{"formula": "RbTlCl2 (rubidium thallium chloride)", "sg": "P4/mmm", "xc": "r²SCAN+rVV10", "formation enthalpy [eV atom⁻¹]": -1.74}
{"formula": "spinel MgSc2Se4", "sg": "Fd-3m", "xc": "r²SCAN", "computed band gap [eV]": 1.53, "observed": "band gap 2.3 eV (powder, optical absorption)"}
{"formula": "LaAl2Si2 (lanthanum aluminum silicide)", "sg": "P-3m1", "xc": "phonons alone in r²SCAN, at 300 K", "mean free path of conduction electrons at room temperature with the r2SCAN meta-GGA [nm]": 9.1}
{"formula": "Ni2Zn2Al intermetallic", "sg": "I4/mmm", "xc": "r²SCAN", "mass density [g/cm3]": 7.58, "atomisation energy per atom [eV atom⁻¹]": 3.55, "N(EF) [per eV per atom]": 0.32}
{"formula": "Nb2O5", "sg": "C2", "xc": "r²SCAN", "volume per atom [Å^3/atom]": 11.4, "observed": "Nb2O5 (C2/c): volume 11.91 Å³/atom (diffraction)"}
{"formula": "Ir2GaGe3 (iridium gallium germanide)", "sg": "P-4m2", "xc": "r²SCAN", "mass density [g/cm3]": 10.83, "atomisation energy per atom [eV atom⁻¹]": 5.04, "N(EF) [per eV per atom]": 0.49}
{"formula": "Li2VO3 (lithium vanadium oxide)", "sg": "Fddd", "xc": "r²SCAN+U", "volume per atom [Å^3/atom]": 8.5}
{"formula": "NaVB4", "sg": "P6/mmm", "xc": "r²SCAN", "formation enthalpy [eV atom⁻¹]": -0.39}